When La4N2S3 in C2/m is calculated with PBE, the theoretical minimum direct energy gap is 1.46 eV.
We ran HSE06 on GaTlCs2Cl6 in Fm-3m and found that its theoretical minimum direct energy gap is 3.96 eV.
We ran HSE06 on CdYSbTe in P3m1 and found that its theoretical minimum direct energy gap is 1.35 eV and its ρ is 5.77 g cm⁻³.
When GaHgCl4 in P-1 is calculated with HSE06, the theoretical minimum direct energy gap is 4.00 eV.
Experimentally, Cu2CsCl3 (Cmcm) has an optical gap of 4.33 eV (film, 90 K, optical absorption). We ran HSE06 on Cu2CsCl3 in Cmcm and found that its theoretical minimum direct energy gap is 3.57 eV, its ρ is 3.59 g cm⁻³ and its E_hull (compound itself excluded from the hull) is -28 meV per atom.
We ran r²SCAN on copper metavanadate in I4_122 and found that its theoretical minimum direct energy gap is 1.49 eV.
We ran r²SCAN+U on MnBO3 in Pnma and found that its theoretical minimum direct energy gap is 0.27 eV.
We ran r²SCAN on CaHfF6 in P-31c and found that its theoretical minimum direct energy gap is 8.45 eV.
We ran HSE06 on NiSe6Br2 in P-1 and found that its theoretical minimum direct energy gap is 1.78 eV.
When CuAs4Br in P-1 is calculated with HSE06, the theoretical minimum direct energy gap is 1.21 eV.
When ordered Hf0.25Zr0.75O2 in I-42m is calculated with HSE06, the theoretical minimum direct energy gap is 5.88 eV.
When LiBe2BO3F2 in C2 is calculated with HSE06, the theoretical minimum direct energy gap is 8.26 eV.
We ran HSE06 on ZnCu2Cl4 in I-42m and found that its theoretical minimum direct energy gap is 3.18 eV.
We ran r²SCAN on AlLaH6 in R-3m and found that its theoretical minimum direct energy gap is 3.51 eV.
When Cu3Na3P2 in R-3m is calculated with HSEsol, the theoretical minimum direct energy gap is 1.31 eV, the ρ is 3.65 g cm⁻³ and the E_hull (compound itself excluded from the hull) is -23 meV per atom.
When Lu3K2CsO6 in P-3m1 is calculated with HSE06, the theoretical minimum direct energy gap is 4.39 eV, the ρ is 7.13 g cm⁻³ and the E_hull (compound itself excluded from the hull) is 8 meV per atom.
When strontium hexafluorozirconate in Cmme is calculated with PBE0, the theoretical minimum direct energy gap is 9.60 eV, the ρ is 4.38 g cm⁻³ and the E_hull (compound itself excluded from the hull) is 7 meV per atom.
When Ti2PbCaO6 in R3 is calculated with HSE06, the theoretical minimum direct energy gap is 3.67 eV.
When Ir2CaP2 in P3_121 is calculated with r²SCAN, the theoretical minimum direct energy gap is 0.47 eV.
When (PHICl)(PHI2) in P1 is calculated with HSE06, the theoretical minimum direct energy gap is 2.87 eV.
When AuKTe in Cmcm is calculated with HSEsol, the theoretical minimum direct energy gap is 2.77 eV and the ρ is 5.79 g cm⁻³.
We ran HSE06 on BaCsP7 in P2_1/m and found that its theoretical minimum direct energy gap is 2.29 eV.
We ran r²SCAN+rVV10 on Cs2CrP2 in P-1 and found that its theoretical minimum direct energy gap is 0.32 eV.
When AlNaSiS4 in I222 is calculated with HSEsol, the theoretical minimum direct energy gap is 4.32 eV, the ρ is 2.17 g cm⁻³ and the E_hull (compound itself excluded from the hull) is -7 meV per atom.